DFT results

Formula & Symmetry & System & Theory & Remark & Result & expt. \\
\hline
CdRbKFCl3 & Imm2, No. 44 & - & r2SCAN+D3(BJ) & - & orientationally averaged effective hole mass (harmonic average) 1.122 m0; highest zone-center phonon frequency of the computed cell 415.2 cm-1 & - \\
PtRu4Ti3 & Pmmm, No. 47 & - & HSE06 hybrid DFT & - & DOS near EF (about ±0.2 eV) 0.447 states/eV per atom & - \\
PdIn & Pm-3m & -1.6% uniaxial strain along [110] & DFT-LDA & - & calculated Eg 0.00 eV & unstrained PdIn (B2, Pm-3m): band gap = 0 eV (a metal, no gap) \\
InLiP & P-3m1, No. 164 & - & r2SCAN meta-GGA & - & κl,avg (300 K) 7.715 W/mK; 300 K lattice thermal conductivity (LTC) transverse to the c axis 7.790 W/mK; lattice thermal conductivity parallel to c (300 K) 7.565 W/mK; Tr(κL)/3 at 300 K with zero isotopic mass variance 7.737 W/mK & - \\
PtHf & Pmma, No. 51 & - & HSE06 hybrid DFT & - & volume per atom 18.4 Å³ per atom & PtHf (Pm-3m): volume = 16.85 Å³/atom (diffraction) \\
CaK2H3F & Immm, No. 71 & biaxially strained by +0.5% in the (001) plane & PET-MAD-S 1.6 (machine-learned potential) & - & volume per atom 19.7 Å³ per atom & - \\
CoNi5Mg2C2 & I4/mmm & - & r2SCAN meta-GGA & doubtful & modulus of rigidity (Hill average) 77.78 GPa; E_VRH 204.7 GPa; highest zone-center phonon frequency of the computed cell 716.9 cm-1; Poisson's ratio (Voigt–Reuss–Hill average) 0.316; speed of sound (longitudinal, polycrystalline) 6.664 km s⁻¹; polycrystalline shear wave velocity 3.455 km s⁻¹ & - \\
PdZr2Sb3 & P-4m2, No. 115 & biaxially strained by -1.5% in the (001) plane & HSE06 hybrid DFT & - & calculated Eg 0.00 eV & - \\
InAgAu4 & C2/m, No. 12 & uniaxially strained by +0.8% along [001] & HSE06 hybrid DFT & - & DOS near EF (about ±0.2 eV) 0.268 states/eV per atom; total energy per atom referenced to zero strain 0.371 meV per atom; uniaxial tensile stress (negative in compression) 0.652 GPa & - \\
PbMgC4N4S4 & I-4, No. 82 & keeping the MgHgC4N4S4 lattice & r2SCAN0 & - & calculated smallest direct gap 4.336 eV & - \\
CoBa3N2O & P4/mmm, No. 123 & - & DFT (PBEsol) & - & DOS near EF (about ±0.2 eV) 0.418 states/eV per atom; spin polarisation near the Fermi level 73.21 %; modulus of rigidity (Hill average) 29.38 GPa; E_VRH 77.35 GPa; C11 105.5 GPa; C12 50.32 GPa & - \\
kesterite SnZnAg2Te4 & - & - & HSE06 hybrid DFT & - & calculated smallest direct gap 0.897 eV & - \\
Cu3Pt2 & R-3m, No. 166 & - & DFT (PBEsol) & - & lowest optical phonon frequency at Γ (imaginary shown as negative) 47.37 cm-1 & - \\
Si2CSn & Fmm2, No. 42 & - & BEEF-vdW & - & K0 90 GPa & - \\
TiSi4C5 & I-4m2, No. 119 & - & PET-MAD-S 1.6+D3(BJ) (machine-learned potential) & - & modulus of rigidity (Hill average) 121.1 GPa; E_VRH 303.3 GPa; C11 443.5 GPa; C12 25.03 GPa; C13 139.6 GPa; C33 343.4 GPa & - \\
AlB2N3 & P3m1 & at 10 GPa & DFT (PBEsol) & without LO-TO splitting & highest optical phonon frequency at Γ 1194 cm-1 & - \\